Calculated properties

## LuAuSi (space group P63/mmc)
WC results
atomic volume: 19.3 Å³ per atom
experimental value: LuAuSi (P-6m2): volume 18.79 Å³/atom (diffraction)

## CdHg2Te2Se (space group #36)
r²SCAN+D3(BJ) results
atomic volume: 32.7 Å³ per atom

## Cu3PtNi2 (space group #156)
GGA-PBEsol results
atomic volume: 11.9 Å³ per atom

## LiOH (space group Ama2)
HSE results
atomic volume: 7.7 Å³ per atom
experimental value: LiOH (P4/nmm): volume 9.08 Å³/atom (diffraction)

## In2GaN3 (space group #164), at 15 GPa
r²SCAN results
atomic volume: 10.9 Å³ per atom

## Cd3Sn3Bi2AsSb3 (space group #8)
GGA-PBEsol results
atomic volume: 34.1 Å³ per atom

## Pd2In3 (space group #164)
optB86b-vdW results
atomic volume: 20.1 Å³ per atom

## HfZrVN3 (space group #156)
GGA-PBEsol results
remark: not the ground state; doubtful
atomic volume: 10.6 Å³ per atom

## NaCaLuH6 (space group P-6), at 10 GPa
GGA-PBEsol results
atomic volume: 9.1 Å³ per atom

## Na2MnSnI6 (space group R3)
HSE results
atomic volume: 37.8 Å³ per atom

## Fr2PIBr4 (space group I4mm)
PBE0 results
atomic volume: 43.7 Å³ per atom

## BaMg2PAs (space group #156)
GGA-PBEsol results
atomic volume: 25.5 Å³ per atom